crystal  space group  system  functional  remark  atomic volume [Å³/atom]  observed
Fe7Ni  Cmmm  -  EAM (force field)  -  12  -
wurtzite aluminum arsenide  -  -  GFN1-xTB (tight binding)  -  22  AlAs (F-43m): volume = 22.67 Å³/atom (diffraction)
Si2GeO6  C222, orthorhombic  -  SevenNet-0 (machine-learned potential)  -  15  -
Sn3Ni2Pr  Cmcm, orthorhombic  -  DFT (PBE)  -  21  -
BST50 (BaSrTi2O6)  Fm-3m, cubic  +3% biaxial strain in the (001) plane  DFT-LDA  -  12  -
zinc sulfide (ZnS)  P3m1, trigonal  -  Stillinger-Weber (force field)  -  20  ZnS (P63mc): volume = 19.81 Å³/atom (diffraction)
Al2AsSb  R3m, rhombohedral  -  optB88-vdW  -  27  -
PtTa3Si4  Pm, monoclinic  -  MACE-MPA-0 (machine-learned potential)  doubtful: it relaxed to a cell whose proportions differ from the given one's by over 8%  15  -
Cu2Au  P-3m1, trigonal  -3% uniaxial strain along [0001]  rev-vdW-DF2  -  14  -
NbTa5C6  Pmmm, orthorhombic  +3% biaxial strain in the (001) plane  DFT (PBE)  -  12  -
ZnHg4S5  R3m, rhombohedral  -1.6% biaxial strain in the (10-10) plane  PBE+D3  -  24  -
potassium bismuth sulfide (KBiS2)  R-3m, rhombohedral  P2/m order with 50% unlike pairs  MACE-MPA-0+D3(BJ) (machine-learned potential)  -  27  KBiS2 (R-3m): volume = 27.18 Å³/atom (293 K, diffraction)